ordered W0.5Mo0.5O3 in No. 6, two-dimensional structure, 2 layers by LAK => calculated lowest direct bandgap 2.112 eV
ordered Ge0.75Si0.25 in No. 160, (11-20) face, 12.0 Å film, hydrogen-capped by HSE06@PBE => calculated lowest direct bandgap 1.499 eV
Sc2O3 in R3m by PW91 => calculated lowest direct bandgap 3.616 eV; vs experiment: Sc2O3 (Ia-3): band gap 6.0 eV (approximate)
titanium dioxide in No. 180, (10-11) face, 7.8 Å film by HSE06 hybrid DFT => calculated lowest direct bandgap 5.230 eV; vs experiment: bulk TiO2 (anatase, I41/amd): smallest direct gap 3.5 eV
BaSeO3 in P21/m, (010) surface, 8.5 Å film by HSE06@PBE => calculated lowest direct bandgap 5.050 eV
ordered Sb2S2.5Se0.5 in No. 8, two-dimensional structure, 1 layer by revPBE+D3(BJ) => calculated lowest direct bandgap 1.049 eV
zinc-blende gallium arsenide in No. 216, (110) face, 14.1 Å film by HSE06@PBE => calculated lowest direct bandgap 1.544 eV; vs experiment: bulk GaAs (cubic, F-43m): band gap 1.4 eV (298 K)
SnSi2Ge3 in No. 119, (100) face, 6.1 Å film, hydrogen-capped by DFT (PBE) => calculated lowest direct bandgap 1.034 eV
β-indium monoselenide, two-dimensional structure, 1 layer by HSEsol => calculated lowest direct bandgap 2.478 eV; vs experiment: bulk InSe (P63/mmc): band gap 1.28 eV
TiSiC2 in No. 156 by HSE03 => calculated lowest direct bandgap 1.542 eV
SnGeSi in No. 156, (11-20) face, 8.3 Å film, hydrogen-capped by r2SCAN meta-GGA => calculated lowest direct bandgap 1.364 eV
α-platinum dioxide in No. 164, two-dimensional structure, 4 layers by rev-vdW-DF2 => calculated lowest direct bandgap 1.899 eV